Computed values

zinc blende BAs, P = 12 GPa; PBE0; theoretical direct gap Eg,dir 4.978 eV [expt.: BAs (zinc blende, F-43m) at ambient pressure: smallest direct gap 4.12 eV (300 K, spectroscopic ellipsometry)]
Mo-Ir compound MoIr (P-3m1); GGA-PBEsol; V/N 14.7 Å^3/atom [expt.: MoIr (Pmma): volume 14.64 Å³/atom (diffraction)]
ordered In0.5Sc0.5N (R3m); DFT-LDA; V/N 14.5 Å^3/atom
zinc blende AlAs (F-43m), (111) in-plane biaxial strain of +1.6%; r2SCAN meta-GGA; V/N 23.4 Å^3/atom [expt.: unstrained AlAs (F-43m): volume 22.67 Å³/atom (diffraction)]
WIr2Al (P4/mmm); PET-MAD-S 1.6 (machine-learned potential) (remark: without LO-TO splitting); maximum zone-center phonon frequency (no LO-TO splitting) 345 cm^-1
BGaP2 (R3m); DFT-LDA; theoretical VBM–CBM gap 0.30 eV
Rh-Cu compound RhCu (P3m1); r2SCAN meta-GGA; ρλ perpendicular to the c-axis 6.778 10⁻¹⁶ Ω m²; c-axis resistivity–mean free path product 8.969 10⁻¹⁶ Ω m²
cristobalite-type BPO4; GLLB-SC; theoretical direct gap Eg,dir 12.08 eV
Al3PSb2 (I-4m2); LAK; theoretical direct gap Eg,dir 1.440 eV
tungsten vanadium carbide (WVC2) (P-4m2); MACE-MPA-0 (machine-learned potential) (remark: without LO-TO splitting); maximum zone-center phonon frequency (no LO-TO splitting) 606 cm^-1
Nb-Mo compound Nb3Mo (Fm-3m); r2SCAN meta-GGA; N(E) within ~0.4 eV of EF 0.969 states/eV per atom
Zn2STe (P3m1), -2% biaxial strain in the (0001) plane; GGA-PBEsol; B0 68 GPa
Heusler HfCu2Al; PET-OMAD-S (machine-learned potential); B0 133 GPa
K2Te (Fm-3m), +2% biaxial strain in the (001) plane, other dimensions held; r2SCAN meta-GGA; strain energy 3.496 meV per atom; average in-plane stress (tensile positive) 0.615 GPa
rock salt PbSe (Fm-3m), +1.5% strain applied along the [001] axis; GGA-PBEsol; V/N 28.7 Å^3/atom [expt.: unstrained PbSe (Fm-3m): volume 28.71 Å³/atom (diffraction)]
Al4Sb3As (R3m); GGA-PBEsol; B0 57 GPa
sphalerite ZnSe; PET-OMat-S (machine-learned potential); κl,avg (300 K) 15.96 W m⁻¹ K⁻¹; average lattice thermal conductivity of the isotopically pure crystal at 300 K 16.79 W m⁻¹ K⁻¹ [expt.: thermal conductivity 19 W/(m K) (sphalerite)]
Mo2CAl (P-6m2); r2SCAN meta-GGA; lowest zone-center optical phonon frequency (negative if imaginary) 181.6 cm^-1; ρab (phonon-limited, 300 K) 21.37 μΩ cm; phonon-limited electrical resistivity ρc at 300 K 99.44 μΩ cm; electron-phonon coupling strength λ 0.552; electron mean free path (EMFP) at 300 K 4.352 nm
W-Al compound W2Al3 (I4/mmm); r2SCAN meta-GGA; B0 166 GPa
lanthanum boride (LaB6) (Pm-3m); PET-OMAD-S (machine-learned potential); heat of formation -0.39 eV per atom [expt.: formation enthalpy -0.5928 eV/atom (298 K, solution calorimetry in Pt)]
B1 BaO, P = 6 GPa; DFT-LDA; B0 113 GPa [expt.: BaO (NaCl type, Fm-3m) at ambient pressure: bulk modulus 69 GPa (mean cation polyhedral modulus, equals crystal's by symmetry)]
WGeSi (I4mm); GGA-PBE; heat of formation -0.10 eV per atom
akimotoite (MgSiO3), P = 3 GPa; GGA-PBEsol (remark: without LO-TO splitting); maximum zone-center phonon frequency (no LO-TO splitting) 790 cm^-1 [expt.: MgSiO3 (R-3) at ambient pressure: highest zone-centre phonon 802 cm⁻¹ (powder, 293 K, Raman spectroscopy)]
tetragonal PtS; PET-OMAD-S (machine-learned potential); B0 135 GPa
O3-type NaCoO2, P = 2.5 GPa; GGA-PBE; V/N 9.5 Å^3/atom
hcp Zn (P63/mmc); GGA-PBEsol; ρλ perpendicular to the c-axis 10.32 10⁻¹⁶ Ω m²; c-axis resistivity–mean free path product 7.548 10⁻¹⁶ Ω m²
rock-salt PbTe (Fm-3m); PBE0@PBE; theoretical VBM–CBM gap 1.52 eV [expt.: band gap 0.29 eV (NaCl type, at L)]
Li3Sb (Fm-3m); DFT-LDA; B0 37 GPa
full-Heusler ScNi2Sn; WC; theoretical VBM–CBM gap 0.00 eV
ordered AlSe0.5S0.5 (R3m); rev-vdW-DF2; heat of formation -0.86 eV per atom
zirconium niobium carbide (ZrNbC2) (P4/nmm), superlattice with 2/2 periodicity; MACE-MPA-0 (machine-learned potential); VRH shear modulus G 179.9 GPa; Young's modulus E in the Hill approximation 447.1 GPa; Poisson's ratio from the Hill-averaged bulk and shear moduli 0.243; vL (polycrystal) 8.669 km/s; transverse elastic wave velocity in the polycrystal 5.053 km/s; Debye temperature ΘD from the average sound velocity 723.6 K [expt.: Zr0.5Nb0.5C (alloy, Fm-3m): Young's modulus 451 GPa (before irradiation)]
titanium tantalum vanadium carbide (TiTaVC2) (R3m); PET-OMAD-S (machine-learned potential); heat of formation -0.66 eV per atom